First-principles data

formula & symmetry & system & measured & functional & remark & result \\
\hline
Ru$_2$O$_5$ & No. 12 & - & - & r²SCAN & - & K$_0$ 134 GPa \\
ordered La$_2$Si$_{1.5}$Ge$_{0.5}$O$_7$ & No. 6 & cell parameters taken from Y$_4$Si$_3$GeO$_{14}$ & - & HSE06 & - & calculated minimum direct energy gap 6.401 eV \\
Pd$_2$NiSn & No. 225 & - & - & LDA & - & electronic density of states near the Fermi level (within about 0.2 eV) 0.583 states/eV per atom; average Fermi velocity 5.923 10⁵ m/s \\
Be$_3$HgZn$_2$Te$_6$ & No. 156 & - & - & r²SCAN & - & lowest zone-centre optic mode frequency (negative when imaginary) 21.85 cm^-1 \\
Hf$_2$SnSTe$_3$Se$_2$ & No. 1 & - & - & HSE06+D3(BJ) & - & calculated electronic band gap 0.00 eV \\
LaCu$_2$Si$_3$ & No. 191 & - & - & r²SCAN & - & formation energy from the elements -0.30 eV/atom \\
cubic ZnO$_2$ & - & -4.5% (001) biaxial strain & - & r²SCAN & - & V/N 9.2 Å3/atom \\
TiNbNi$_2$Zn$_2$ & No. 164 & - & - & SevenNet-0 (machine-learned potential) & without LO-TO splitting & highest-frequency Γ mode without LO–TO splitting 230 cm^-1 \\
MgAl$_2$S$_4$ & No. 111 & - & - & HSE06 & - & lattice parameter a 5.174 Å; unit cell dimension c 5.723 Å; density 2.239 g/cm^3; mean nearest-neighbour distance 2.295 Å \\
Ca$_4$CdCuO$_6$ & No. 12 & - & - & PBEsol+SOC & - & maximum spin magnetic moment on a single atom 0.473 Bohr magnetons; largest single-atom μ$_{orb}$ (magnitude) 0.021 Bohr magnetons \\
ordered YScSe$_{1.5}$S$_{0.5}$ & No. 6 & -2% (001) biaxial strain & - & PBEsol & - & electronic density of states near the Fermi level (within about 0.2 eV) 0.265 states/eV per atom; energy relative to the unstrained structure 7.637 meV per atom; ⟨σ$_∥$⟩ (tension positive) -2.980 GPa \\
Si4GeSn3 & R3 & - & - & MACE-MPA-0 (machine-learned potential) & - & formation energy from the elements 0.28 eV/atom \\
YLaIrZn & No. 216 & - & - & PBEsol+SOC & - & calculated electronic band gap 0.00 eV \\
ordered Ba$_{0.5}$Ca$_{0.5}$Au$_2$Si$_2$ & No. 65 & - & - & SCAN & doubtful: it includes the strain energy of another functional's geometry & formation energy from the elements -0.56 eV/atom \\
HfPdCoSi$_2$ & No. 119 & - & - & PBEsol & - & electronic density of states near the Fermi level (within about 0.2 eV) 0.601 states/eV per atom; G$_{VRH}$ 82.83 GPa; Young's modulus E in the Hill approximation 217.2 GPa; second-order elastic constant C$_{11}$ 262.9 GPa; second-order elastic constant C$_{12}$ 142.4 GPa; second-order elastic constant C$_{13}$ 149.1 GPa \\
RbLiHgF6 & P312 & - & - & HSE06 & doubtful: a missing or small moment may come from starting with too little spin, or none & lowest zone-centre optic mode frequency (negative when imaginary) -726.6 cm^-1 \\
Ru$_2$GeAl & No. 123 & - & - & HSE06 & - & K$_0$ 241 GPa \\
LaScCuSi$_2$ & No. 119 & - & - & HSE06 & doubtful: it includes the strain energy of another functional's geometry & formation energy from the elements -0.67 eV/atom \\
Ti3VC2Si2 & Pm & - & - & r²SCAN & - & ⟨d$_{NN}$⟩ (Ti site, 3-fold coordination) 2.115 Å \\
CaZn$_2$P$_2$ & No. 164 & +1.5% (0001) biaxial strain & unstrained CaZn2P2 (P-3m1): thermal conductivity = 3.3 W/(m K) (295 K, experimental lattice thermal conductivity) & PBEsol & - & lowest zone-centre optic mode frequency (negative when imaginary) 87.81 cm^-1; orientation-averaged phonon thermal conductivity at 300 K 5.991 W m-1 K-1; lattice contribution to the thermal conductivity normal to the c axis at 300 K 6.773 W m-1 K-1; Tr(κ$_L$)/3 at 300 K with zero isotopic mass variance 6.178 W m-1 K-1 \\
ReGe & No. 198 & cell parameters taken from ReSi & - & r²SCAN & - & resistivity ρ at 300 K 59.5 μΩ·cm \\
Ir$_2$RhAl$_3$ & No. 65 & - & - & PBEsol+DMFT & - & largest screened d-shell local moment in the paramagnetic phase 0.064 Bohr magnetons; maximum instantaneous local moment of a d shell 1.118 Bohr magnetons; mass enhancement factor 1.044 \\
InGa$_2$P$_3$ & No. 119 & under 2 GPa & - & r²SCAN & - & lowest zone-centre optic mode frequency (negative when imaginary) 72.17 cm^-1; orientation-averaged phonon thermal conductivity at 300 K 53.40 W m-1 K-1; lattice contribution to the thermal conductivity normal to the c axis at 300 K 60.44 W m-1 K-1; Tr(κ$_L$)/3 at 300 K with zero isotopic mass variance 56.06 W m-1 K-1 \\
CaLaZnNbO6 & P1 & - & - & LDA & doubtful & hole conductivity effective mass (directional harmonic mean) 0.695 m₀ \\
K$_2$SeI$_4$ & No. 139 & +2.25% shear, axes [001] and [110] & - & PBEsol & - & lowest zone-centre optic mode frequency (negative when imaginary) 28.72 cm^-1; relative permittivity ε$_r$ (electronic contribution, averaged over directions) 4.591; directionally averaged long-wavelength refractive index 2.143 \\
LiCuHfBr$_6$ & No. 146 & +2.25% shear, axes [1$\bar{1}$00] and [0001] & - & r2SCAN+D3(BJ) & - & lowest zone-centre optic mode frequency (negative when imaginary) 49.17 cm^-1 \\
cubic KTaO$_3$ & - & (110) biaxial strain, ε$_∥$ = +1.5%, ε$_⊥$ = 0 & KTaO3 (Pm-3m): band gap = 3.5 eV (n-type) & DD-r2SCANH & - & calculated electronic band gap 3.85 eV \\
In$_2$Cu & No. 15 & - & - & r2SCAN+SOC & - & V/N 20.3 Å3/atom \\
PdRuF$_6$ & No. 148 & - & - & PBEsol & - & lowest zone-centre optic mode frequency (negative when imaginary) 131.9 cm^-1 \\
Cu$_2$CdSnSeSTe$_2$ & No. 8 & - & - & r²SCAN & - & V/N 26.4 Å3/atom \\
Zn$_2$Cu & No. 129 & -2.4% (001) biaxial strain & - & HISS & - & V/N 13.4 Å3/atom \\
SiO$_2$ & No. 182 & - & SiO2 (quartz): refractive index = 1.544 (at 589 nm, single tabulated index); SiO2 (α-quartz, P3121): exciton binding energy = 0.6 eV (single crystal, approximate, absorption edge minus first exciton peak) & HSE06+BSE & - & E$_b$^exc of the direct-exciton ground state 1.465 eV; n(589 nm) with excitonic effects 1.484 \\